Computed values

Task: estimate the r²SCAN result for interstitial Co in Sc6CN2 in C2/m.
Answer: single-atom cobalt binding energy in the host -1.30 eV, partial atomic volume of a single added Co atom 11.8 Å³ and difference in total cell magnetic moment (with minus without one interstitial Co atom) 0.00 μ_B

Q: What does r²SCAN give for strontium yttrium tantalate in P21/c?
A: The atomic volume is 14.1 Å^3/atom.
In experiments on Sr2YTaO6 (P21/c), the volume is 14.04 Å³/atom (293 K, diffraction).

Task: estimate the r²SCAN result for Ag5Al in C2/m.
Answer: atomic volume 16.9 Å^3/atom

Q: What does r²SCAN give for Sc3Ru3BP2 in P-62m?
A: The D_calc is 6.69 g/cm^3, the energy above the convex hull of competing phases is -54 meV/atom, the cohesive energy of the solid is 6.03 eV/atom and the Fermi-level density of states is 0.19 per eV per atom.

Task: estimate the r²SCAN+rVV10 result for Ba3HgIn in Cmcm.
Answer: atomic volume 42.0 Å^3/atom

Q: What does r²SCAN give for the (111) surface of Fe3CuN in Pm-3m?
A: The vacuum work function is 5.20 eV.

Q: What does r²SCAN+rVV10 give for Sr3WN4 in P-421c?
A: The total magnetic moment per atom is 0.00 μB/atom.

Q: What does a fit to the RPA's screening (on r²SCAN's bands) give for BaY2Se4 in Pnma?
A: The screening wavenumber is 1.22 Å⁻¹.